Simulation summary

When unstrained RuTe2 (Pnnm) is measured, the volume is 22.66 Å³/atom (diffraction). marcasite-type ruthenium ditelluride (+3.6% [100] uniaxial strain) was studied in TPSS, where its atomic volume equals 23.5 A^3/atom.
rhombohedral Zn7Se2Te5 (space group R3m, rhombohedral) (biaxially strained by -0.8% in the (0001) plane) was studied in DFT (PBE), where its harmonic average of the effective mass of holes over crystal directions equals 0.207 m_e, its ΔE vs. the undeformed cell equals 1.208 meV per atom and its direction-averaged in-plane stress σ_ip (positive for tension) equals -0.801 GPa.
tetragonal ZrCoSi2 (space group P4/mmm, tetragonal) was studied in DFT (PBE) (remark: without LO-TO splitting), where its top zone-centre optical mode equals 376 cm⁻¹.
HfZrSe4 (space group P21/m) was studied in DFT (PBE), where its crystallographic density D_x equals 6.871 g cm⁻³, its mean NN distance equals 2.707 Å, its unit-cell parameter a equals 7.383 Å, its b-axis length equals 3.955 Å, its cell parameter along the c axis equals 10.02 Å and its β (conventional cell) equals 104.6 deg.
RuPt2NiSi2 (space group R-3m) was studied in PET-OMat-S (machine-learned potential) (remark: without LO-TO splitting), where its top zone-centre optical mode equals 348 cm⁻¹.
orthorhombic AgBiSeCl2 (space group Cmcm, orthorhombic) was studied in rev-vdW-DF2, where its E_form equals -0.68 eV/atom.
tetragonal Mn3CoNi8 (space group P4/mmm, tetragonal) was studied in SevenNet-l3i5 (machine-learned potential), where its lowest zone-center optical phonon frequency (negative if imaginary) equals 100.1 cm⁻¹.
Within DFT (PBEsol), monoclinic CuCo2AlO4 (space group C2/m, monoclinic) (remark: doubtful: it includes the strain energy of another functional's geometry) is found to have an E_form of -1.09 eV/atom.
In experiments on ZnO (P63mc), the bulk modulus is 144.7 GPa (optical interferometry). B3 zinc oxide was studied in DFT (PBE), where its bulk elastic modulus equals 130 GPa.
Within DFT-LDA, orthorhombic ordered Sn0.5Si0.5O2 (space group Cmmm, orthorhombic) is found to have a lowest zone-center optical phonon frequency (negative if imaginary) of 98.23 cm⁻¹.
Within DFT (PBEsol), tetragonal BaHf3O6 (space group P4/mmm, tetragonal) is found to have a crystallographic density D_x of 9.453 g cm⁻³, a mean NN distance of 2.175 Å, a unit-cell parameter a of 4.085 Å, a cell parameter along the c axis of 8.093 Å and an average first-shell bond length around the Hf site of 2.405 Å.
MgZn2O3 (space group Cm) (+2% biaxial strain in the (001) plane) was studied in DFT (PBE), where its effective mass of electrons equals 0.21 m_e.